Compound; Space group; System; Theory; Remark; Result; experiment
Fe4TiSc; F-43m; -; BEEF-vdW; doubtful; volume 14 Å³ per atom; -
MoRe2S4Se2; P-6m2; -; LDA (VWN); -; calculated band gap 0.0 eV; -
PdAg3; Pm-3m; -; r²SCAN+SOC; -; mean Fermi velocity 9.708 10⁵ m/s; -
AuCs2Br; Fm-3m; -; PET-MAD-S 1.6 (machine-learned potential); -; lowest optical phonon at the zone centre (negative if imaginary) 46.79 cm⁻¹; -
Au2SrP; I-4m2; -; DFT-r2SCAN; -; "resistivity from phonons at 300 K (in the basal plane) 166.3 μΩ cm; resistivity from phonons at 300 K (along c) 114.9 μΩ cm; electron-phonon coupling constant λ 1.457; electrons' mean free path at 300 K 2.122 nm"; -
fcc Ir; Fm-3m; under uniaxial strain of -0.8% in the [110] direction; vdW-DF-cx; -; "density of states within about 0.2 eV of the Fermi level 0.920 states/eV per atom; mean Fermi velocity 7.835 10⁵ m/s; Drude plasma energy (mean over directions) 10.66 eV; resistivity times mean free path, ρλ (mean over directions) 3.679 10⁻¹⁶ Ω m²; energy relative to the unstrained cell 1.821 meV/atom; uniaxial stress, positive in tension -5.109 GPa"; Ir (Fm-3m): product of resistivity and mean free path 3.8 10⁻¹⁶ Ω m² (film, 295 K, by Fuchs' model, Fuchs-Sondheimer fit of resistivity against thickness)
CdGeN2; I-42d; -; LMBJ; -; calculated band gap 2.0 eV; -
AuV4C2P; P-6m2; -; r²SCAN+SOC; -; formation energy -0.6 eV per atom; -
IrRu3Sc2; R-3m; -; SevenNet-l3i5 (machine-learned potential); -; lowest optical phonon at the zone centre (negative if imaginary) 57.80 cm⁻¹; -
Au8TaZr; Cmmm; -; DFT-r2SCAN; -; "density 17.09 g/cm³; mean distance to the nearest neighbour 2.886 Å; lattice constant a 4.274 Å; lattice constant b 19.66 Å; lattice constant c 4.273 Å; mean distance from the Zr site to its 12 nearest neighbours 2.932 Å"; -
PdTeSe; P3m1; -; SCAN; -; formation energy -0.4 eV per atom; -
ThNa2Br6; P-31m; -; SCAN; doubtful: it includes the strain energy of another functional's geometry; formation energy -2.0 eV per atom; -
Mg2Y2LuIn; P-3m1; -1.5% biaxial strain in the (0001) plane; OFR2; -; "density of states within about 0.2 eV of the Fermi level 0.774 states/eV per atom; energy relative to the unstrained cell 5.338 meV/atom; mean in-plane stress, positive in tension -2.349 GPa"; -
Co4MoTi5; P4/mmm; -; DFT-r2SCAN; without LO-TO splitting; highest zone-center phonon 338 cm⁻¹; -
Ga3InP4; Pm; P = 3 GPa; GFN1-xTB (tight binding); -; volume 22 Å³ per atom; -
SeTe2; P1; -; r²SCAN+D3(BJ); without LO-TO splitting; highest zone-center phonon 176 cm⁻¹; -
Ta7Mo; Cmmm; -; DFT-HSE06; -; volume 18 Å³ per atom; -
Cu3AsSe4; P-43m; -; TPSS; -; calculated band gap 0.0 eV; Cu3AsSe4 (I-42m): band gap 0.88 eV (298 K)
InCuSr2O3S; P4/nmm; -; r²SCAN+D3(BJ)-ATM; -; electron effective mass 0.27 electron masses; -
Mg2Zn3O5; R3m; -; DFT-PBEsol; -; "elastic constant C13 86.13 GPa; elastic constant C33 222.7 GPa; elastic constant C44 35.61 GPa; Poisson's ratio (Hill average) 0.358; longitudinal speed of sound in a polycrystal 6.449 km/s; transverse speed of sound in a polycrystal 3.032 km/s"; -
Ge3SeTe2; Immm; -; DFT-PBEsol; -; bulk modulus 59 GPa; -
Ba2Lu2O5; P4/mmm; +1.5% biaxial strain in the (001) plane; MACE-MPA-0 (machine-learned potential); -; "energy relative to the unstrained cell 5.671 meV/atom; mean in-plane stress, positive in tension 3.393 GPa"; -
CaO; P63/mmc; biaxially strained by +1.5% in the (0001) plane; r²SCAN+D4; -; "lowest optical phonon at the zone centre (negative if imaginary) 177.5 cm⁻¹; mean electronic relative permittivity 3.584; long-wavelength refractive index (mean over directions) 1.893; birefringence (extraordinary less ordinary index) 0.019"; "unstrained CaO (Fm-3m): refractive index 1.837 (single crystal, at 589 nm, 298 K); unstrained CaO (NaCl type, Fm-3m): electronic permittivity 3.28"
Zn2Hg2CdSe5; I-4m2; biaxially strained by +1% in the (001) plane; Stillinger-Weber (force field); without LO-TO splitting; highest zone-center phonon 316 cm⁻¹; -